* pyrochlore Ti$_2$Yb$_2$O$_7$: r2SCANh theoretical band gap 2.72 eV
* CrSmO$_3$ in #62: revPBE lattice constant a 5.618 Å, lattice constant b 7.730 Å, lattice constant c 5.397 Å; vs lab value: a = 5.488, b = 7.626, c = 5.354 Å (powder, X-ray diffraction, on the paper's own axes)